Simulation summary

Au2BiGaO4 (P-3m1); LDA; V/N 14.1 A^3/atom
Ti₄ZnSnN₂ (No. 187), +0.5% biaxial strain in the (0001) plane; LDA; V/N 13.1 A^3/atom
Pt₂Pd₂GeSi (No. 8), -1.2% uniaxial strain along [010]; PET-MAD-S 1.6 (machine-learned potential); V/N 15.8 A^3/atom
cesium thallium trichloride (No. 225); r2SCAN; length of lattice vector a 11.16 Å; volumetric mass density 4.240 g/cm3; mean NN distance 2.912 Å; minimum first-shell coordination distance d_min of Cs 3.950 Å; d_max from Cs to its first coordination shell 3.950 Å
SrCr₂As₂ (No. 139), +3.6% uniaxial strain along [001]; r2SCAN (remark: doubtful: it relaxed to a cell whose proportions differ from the given one's by over 8%); DOS within ~0.2 eV of E_F 0.689 states/eV per atom; maximum local spin moment 3.390 Bohr magnetons; strain energy E_s 0.642 meV atom⁻¹; uniaxial tensile stress (negative in compression) 0.271 GPa [observed: SrCr2As2 (I4/mmm): ordered moment 1.9 μB (for Cr, give or take 0.1, at 12 K, by neutron diffraction, on a polycrystal)]
InGa₃Al₂P₆ (No. 8); PBEsol (remark: doubtful: it includes the strain energy of another functional's geometry); formation energy -0.41 eV/atom
As4O4SeTe (C2/m); MACE-MPA-0 (machine-learned potential) (remark: without LO-TO splitting); highest optical phonon frequency at Γ 616 cm^-1
Y₂Ni₃AsCl (No. 160); PBE; V/N 18.0 A^3/atom